DFT results

DFT-PBEsol gives CoCuSi4 (space group R-3m) (at 8 GPa) a theoretical E_g of 0.00 eV.

SevenNet-0 (machine-learned potential) gives ErTaC2 (space group R-3m) an elastic constant C44 of 112.7 GPa, a Poisson's ratio ν_H in the Hill approximation of 0.280, a speed of sound (longitudinal, polycrystalline) of 5.276 km s⁻¹, a v_t (polycrystal) of 2.916 km s⁻¹ and a Debye characteristic temperature from elastic data of 410.3 K.

PW91 gives GaAl2As3 (space group Imm2) a theoretical E_g of 1.38 eV.

DFT-r2SCAN predicts that bismuth ferrite (BiFeO3) (space group R3m) has a largest local spin magnetic moment μ_spin of 3.857 Bohr magnetons. In the lab, BiFeO3 (rhombohedrally distorted perovskite, R3c) shows an ordered moment of 4.11 μB (single crystal, for Fe).

DFT-PBEsol predicts that Ga12P6As3BiSb2 (space group P1) (at the lattice parameters of In12P6As3BiSb2) has a ⟨d_NN⟩ of 2.568 Å and a ⟨d_NN⟩ (Ga site, 4-fold coordination) of 2.647 Å.

r2SCAN+rVV10 gives Pb2ZrTiO6 (space group P4/mmm) (at 3 GPa) a theoretical minimum direct energy gap of 2.011 eV.

SevenNet-0 (machine-learned potential) predicts that La2CuHfS6 (space group Fm-3m) (remark: without LO-TO splitting) has a highest optical phonon frequency at Γ of 487 cm-1.

HSE06@PBE gives InGaP2 (space group P3m1) a theoretical minimum direct energy gap of 1.375 eV. In experiments on InGaP2 (alloy, F-43m), the band gap is 1.9 eV (295 K).

r2SCAN+D3(BJ)+SOC gives W2ZrN3 (space group P3m1) a DOS near E_F (about ±0.4 eV) of 0.465 states/eV per atom.

MACE-MPA-0 (machine-learned potential) gives Sc2InN3 (space group P-3m1) a Hill-averaged shear modulus G_H of 107.9 GPa, an E_VRH of 268.6 GPa, an elastic constant C11 of 375.4 GPa, an elastic constant C12 of 116.8 GPa, an elastic constant C13 of 83.03 GPa and an elastic constant C33 of 282.7 GPa.

B3PW91 gives arsenic triiodide (AsI3) (space group R-3) (at 4 GPa) a theoretical minimum direct energy gap of 2.948 eV.

DFT-PBE predicts that InGaAlP3 (space group P3m1) (+2% (0001) biaxial strain, out-of-plane dimension fixed) has a theoretical minimum direct energy gap of 1.004 eV.